At the DFT (r2SCAN) level, ZrCuSiAs-type AsLaMnO (4 GPa) shows a mean atomic volume of 18 Å³/atom. According to DFT (PBEsol), NiPt₅Si₃ [Amm2, #38] has a calculated E_gap of 0.0 eV. At the DFT (r2SCAN) level, LiPd [P6̄m2, #187] (+3% equibiaxial strain in (101̄0)) shows a DOS near EF (about ±0.2 eV) of 0.306 states/eV per atom, a ⟨vF⟩ of 7.794 10⁵ m/s, a strain energy of 9.392 meV per atom and an avg. in-plane stress (+ = tension) of 3.653 GPa. At the DFT (r2SCAN) level, CdF₇Li₂V [Imma, #74] shows a largest on-site spin moment of 1.850 μB. At the DFT (LDA) level, Si₃Sn₂ [C2/m, #12] (remark: doubtful: it includes the strain energy of another functional's geometry) shows a formation energy from the elements of 0.1 eV atom⁻¹. At the DFT (PBEsol) level, LaAs3O8 [Cm] shows a CBM effective mass of 1.35 m_0. According to DFT (PBE), Pt [Fm-3m] has a DOS near EF (about ±0.2 eV) of 1.896 states/eV per atom and a ⟨vF⟩ of 3.995 10⁵ m/s. At the DFT (r2SCAN) level, CdSSeZn [P3m1, #156] shows a unit cell dimension a of 4.059 Å, a lattice parameter c of 13.47 Å, a crystal density of 4.990 g/cm³, an average nearest-neighbour interatomic distance of 2.454 Å, a shortest Zn–neighbor distance in the first coordination shell of 2.326 Å and a first-shell Zn bond distance (max.) of 2.476 Å. At the MACE-MPA-0 (machine-learned potential) level, AlTa [C2/m, #12] shows a mean atomic volume of 17 Å³/atom. According to DFT (PBEsol), Ag3Cd3Sn2 [Pmm2] has a unit cell dimension a of 4.615 Å, a b of 5.952 Å, a lattice parameter c of 6.017 Å, a crystal density of 9.025 g/cm³, an average nearest-neighbour interatomic distance of 2.902 Å and a shortest Sn–neighbor distance in the first coordination shell of 3.011 Å. At the DFT (r2SCAN) level, CoIrO₆Pb₃ [R3̄c, #167] shows a largest on-site spin moment of 2.630 μB. According to hybrid DFT (HSE06), rhombohedral barium titanium oxide (uniaxial strain ε = +1% along [0001]) has a calculated E_gap of 4.0 eV. In the lab, unstrained BaTiO3 (P4mm) shows a band gap of 3.3 eV. At the mBJ level, γ-AlHO₂ [Cmc2₁, #36] (-0.8% equibiaxial strain in (010)) (remark: doubtful) shows a direction-averaged hole mass mh (harmonic mean) of 1.394 m_0. According to HSE06@PBE, HfO₆Sr₂Zr [I4/m, #87] (-1% equibiaxial strain in (001)) has a calculated E_gap of 5.7 eV. At the DFT (PBEsol) level, AgCs₂F₆In [Fm3̄m, #225] (same cell size and shape as Cs₂NaInF₆) (remark: without LO-TO splitting) shows a highest-frequency Γ mode without LO–TO splitting of 496 1/cm. At the PET-OMAD-S (machine-learned potential) level, GeSi3O8 [Cmmm] shows a mean atomic volume of 8 Å³/atom. According to rSCAN, PbSi2S [Cm] (at 1.5 GPa) has a DOS near EF (about ±0.4 eV) of 0.280 states/eV per atom. According to DFT (PBE), Li₂MgPb [Fm3̄m, #225] has a unit cell dimension a of 6.825 Å, a crystal density of 5.127 g/cm³ and an average nearest-neighbour interatomic distance of 2.955 Å. In the lab, it shows a = 6.822 Å (diffraction). At the DFT (LDA) level, S₄SnW [P3m1, #156] shows a DOS near EF (about ±0.2 eV) of 0.231 states/eV per atom. According to PET-OMAD-S+D3(BJ) (machine-learned potential), Sb₂Se₂Te [R3̄m, #166] (+3% (0001) biaxial strain, out-of-plane dimension fixed) (remark: without LO-TO splitting) has a highest-frequency Γ mode without LO–TO splitting of 174 1/cm. According to DFT (PBE), Al₂InP₃ [Pmm2, #25] has a first-shell Al bond distance (max.) of 2.419 Å. According to vdW-DF-cx, Ba₃Mo₂O₇ [I4/mmm, #139] (remark: without LO-TO splitting) has a highest-frequency Γ mode without LO–TO splitting of 611 1/cm. At the DFT (r2SCAN) level, In2AlAs3 [I-4m2] shows a mean atomic volume of 26 Å³/atom. According to DFT (r2SCAN), lithium orthothiophosphate [I4̄2m, #121] (uniaxial strain ε = +2% along [110]) has a calculated Eg^dir of 3.275 eV. According to HSE06@PBE, a sheet of bismuth(III) telluride has an electron affinity of 4.3 eV. At the MACE-MPA-0+D3(BJ) (machine-learned potential) level, GeO₈Si₂Sn [Cmm2, #35] shows a formation energy from the elements of -2.3 eV atom⁻¹. According to DFT (PBEsol), Co₆TaW [P6̄m2, #187] (non-spin-polarized) has a DOS near EF (about ±0.2 eV) of 0.967 states/eV per atom and an energy relative to the ferromagnetically initialized state of 0.00 meV per Co atom. According to DFT (PBE), CoGe₄NiPd₂ [Pm, #6] (6 GPa) has a DOS near EF (about ±0.2 eV) of 0.298 states/eV per atom. According to DFT (LDA), AgI₄Sb [P3m1, #156] has a mean atomic volume of 32 Å³/atom. According to DFT (PBEsol), C₅Nb₂Ta₃ [C2/m, #12] (+1% equibiaxial strain in (001)) has a unit cell dimension a of 10.54 Å, a b of 3.173 Å, a lattice parameter c of 7.675 Å, a crystal density of 11.75 g/cm³, an average nearest-neighbour interatomic distance of 2.215 Å and a shortest Ta–neighbor distance in the first coordination shell of 2.206 Å. According to DFT (PBE), La2Ir2I [P63/mmc] has a mean atomic volume of 29 Å³/atom. According to DFT (PBE), C₃Nb₄Ta₂ [C2/m, #12] (C2/m atomic arrangement with 50% mixed pairs) (remark: doubtful: it includes the strain energy of another functional's geometry) has a formation energy from the elements of -0.6 eV atom⁻¹.